Calculated properties

Within DFT-LDA, TiCo2Al [Imm2] (remark: doubtful: it includes the strain energy of another functional's geometry) is found to have a ΔEf of -0.50 eV/atom. As measured, TiCo2Al (Fm-3m) has a formation enthalpy of -220 kJ/mol (powder, 298 K, high-temperature direct synthesis calorimetry). Within BEEF-vdW, monoclinic Ag4Al2Ga intermetallic [Pm] (remark: doubtful: it includes the strain energy of another functional's geometry) is found to have a ΔEf of 0.02 eV/atom. InSbTe3 [P2/m] was studied in PET-MAD-S 1.6 (machine-learned potential) (remark: doubtful: it includes the strain energy of another functional's geometry), where its ΔEf equals -0.28 eV/atom. orthorhombic RhCu5 intermetallic [Cmmm] was studied in r2SCAN+SOC (remark: doubtful: it includes the strain energy of another functional's geometry), where its ΔEf equals 0.01 eV/atom. orthorhombic FeRuPd2Ni4B4 [Amm2] was studied in BEEF-vdW (remark: doubtful: it includes the strain energy of another functional's geometry), where its ΔEf equals -0.06 eV/atom. RhTaO4 [P2/c] was studied in BEEF-vdW (remark: doubtful: it includes the strain energy of another functional's geometry), where its ΔEf equals -1.93 eV/atom. A two-dimensional structure of monoclinic AsP [C2/m] (1L) was studied in SevenNet-0 (machine-learned potential) (remark: doubtful: it includes the strain energy of another functional's geometry), where its ΔEf equals 0.04 eV/atom. Within r2SCAN meta-GGA, tetragonal ordered YIn0.75Ga0.25Al2 [I4/mmm] is found to have a ΔEf of -0.44 eV/atom.